At the PET-OMat-S (machine-learned potential) level, NbNi4Ga in P-1 shows a maximum phonon frequency at Γ (simulation cell) of 285.4 1/cm.

According to r2SCAN, hexagonal zinc tungsten molybdenum nitride (Zn2WMoN4) in P-6m2, no. 187 has a mean atomic volume of 10 Å³/atom.

At the r2SCAN+rVV10 level, cubic Ta-Rh-Co compound TaRhCo4 in F-43m, no. 216 shows a total magnetic moment per atom of 1.2 μB/atom.

At the MS-B86bl level, tetragonal Ni-Cu-In compound Ni2CuIn in P4/mmm, no. 123 shows a near-Fermi-level density of states (DOS, window half-width ≈ 0.2 eV) of 0.381 states/eV per atom and a relative energy vs. the I4/mmm polymorph of 10.48 meV atom⁻¹.

According to bond-order (force field), trigonal Cd3Se2Te in P3m1, no. 156 (biaxial ε∥ = +1.5%, (0001) plane) has an E_strained − E_unstrained of 3.299 meV atom⁻¹ and a mean in-plane normal stress in the tension-positive convention of 1.129 GPa.

According to r2SCAN+rVV10, tetragonal Hf-Cu compound HfCu in P4/nmm, no. 129 has a near-Fermi-level density of states (DOS, window half-width ≈ 0.2 eV) of 0.506 states/eV per atom and a Fermi velocity averaged over the Fermi surface of 4.910 10⁵ m/s.

At the PBEsol level, FrAuSe in Cmcm (on the lattice of FrAuS) shows a calculated band gap of 1.2 eV.

According to PBEsol, tetragonal copper indium chloride (CuInCl4) in I-4, no. 82 has a ΔHf of -0.9 eV atom⁻¹.

At the M06-SX level, monoclinic Hg2Zn2STe3 in Pm, no. 6 shows a calculated min. direct gap of 0.346 eV.

According to HSE06, triclinic BaAu2SiTe3Se in P1, no. 1 (+0.8% [100] uniaxial strain) (remark: without LO-TO splitting) has a highest-frequency Γ mode without LO–TO splitting of 397 1/cm.

According to r2SCAN+rVV10, monoclinic GeO2 in C2/c, no. 15 has a mean atomic volume of 13 Å³/atom. Experimentally, GeO2 (P42/mnm) has a volume of 9.21 Å³/atom (diffraction).

According to MACE-MPA-0 (machine-learned potential), rhombohedral In2Al5P4As3 in R3m, no. 160 has a mean atomic volume of 23 Å³/atom.